Crystal, Symmetry, Case, Theory, Remark, Result, experiment
Hg2Be3Se3Te2, "Cm, #8", -, r²SCAN, -, formation enthalpy -0.45 eV/atom, -
LaPtGe2, P21/m, -, PBEsol, -, mean density of states in a window of roughly ±0.4 eV centred on EF 0.388 states/eV per atom, -
Li2Mn2TiSe6, "P-31m, #162", -, MS1, -, mean density of states in a window of roughly ±0.4 eV centred on EF 0.363 states/eV per atom; spin polarization ratio near the Fermi energy 93.15 %; maximum site-projected spin moment 3.926 μ_B, -
Mn2Fe4MgZnN2, "I4/mmm, #139", -, PET-OMat-S (machine-learned potential), -, K0 72 GPa, -
NbGa, "I4_1/amd, #141", "(101) slab, 10.7 Å thick film", SOGGA, -, mean density of states in a window of roughly ±0.2 eV centred on EF 0.574 states/eV per atom, -
CaV2O5, P21/m, "Co substituting for Ca, 1 in 4", BLYP, "doubtful: the moment doesn't fit the electron count, so bands are partly filled on this k-mesh", M_tot per cell 2.868 μ_B; maximum site-projected spin moment 2.322 μ_B, -
Ca4FeMnNiC5, Cm, -, MGGAC, -, mean density of states in a window of roughly ±0.4 eV centred on EF 0.371 states/eV per atom; spin polarization ratio near the Fermi energy -38.11 %; maximum site-projected spin moment 3.120 μ_B, -
TiAu2, "I4/mmm, #139", "substitutional Fe on the Ti site, site fraction 1/9", r2SCAN+rVV10, -, mean density of states in a window of roughly ±0.4 eV centred on EF 0.528 states/eV per atom; spin polarization ratio near the Fermi energy 21.48 %; M_tot per cell 7.153 μ_B; maximum site-projected spin moment 3.460 μ_B, -
hcp In, -, -, HSE03, -, calculated electronic band gap 0.00 eV, "In (I4/mmm): band gap 0 eV (a metal, no gap)"
A15 Mo3Sn, -, "substitutional Pt on the Mo site, site fraction 1/24", rev-vdW-DF2, doubtful: it includes the strain energy of another functional's geometry, substitution energy E_sub 0.46 eV, -
Ba2CaNbO6, "C2/m, #12", "(010) slab, 11.9 Å thick film", PBEsol, -, surface formation energy 0.93 J/m², -
LaIrSn3, "I4mm, #107", -, PET-OMAD-S (machine-learned potential), -, c11 117.8 GPa; c12 64.02 GPa; c13 67.34 GPa; c33 135.8 GPa; c44 -12.72 GPa, -